[MS2] PbSb2Te4, In(Pb) center in a sheet, substituted fraction x = 1/4 (remark: doubtful: it includes the strain energy of another functional's geometry): substitution energy = 0.45 eV
[r2SCAN] Ge4Si3Sn (Pmm2), As(Ge) center (next to 2 Si and 2 Sn), doped with 12.5% arsenic: lattice constant a = 3.980 Å, lattice constant b = 8.225 Å, lattice constant c = 5.627 Å, mean distance from the doped site to its 4 nearest neighbours = 2.558 Å, change in volume per atom = 0.416 %
[PBE] SnO2 (P3121): computed smallest direct gap = 1.934 eV [lab value: SnO2 (rutile, P42/mnm): band gap = 3.8 eV (powder, UV-vis-NIR diffuse reflectance)]
[PBE] Hf2NbN3 (Immm), (001) surface, 14.2 Å film: work function = 3.08 eV
[HSE06] rutile titanium dioxide (P42/mnm), (001) surface, 7.4 Å slab: electron affinity = 3.52 eV [lab value: TiO2 (rutile, P42/mnm): electron affinity = 4 eV (single crystal, derived from Au barrier height, assuming effective mass 9 m0, Au Schottky barrier)]
[PBE] Br2GeN2Sn3, 2D sheet: energy of mixing from Sn2NBr and Ge2NBr as such sheets = 3.836 meV/atom
[PET-MAD-S 1.6+D3(BJ) (machine-learned potential)] TiSnF8 (Cmmm): formation energy = -3.11 eV per atom
[MACE-MPA-0+D3(BJ) (machine-learned potential)] chalcopyrite zinc tin arsenide: formation energy = -0.15 eV per atom [lab value: formation enthalpy = -58.6 kJ/mol]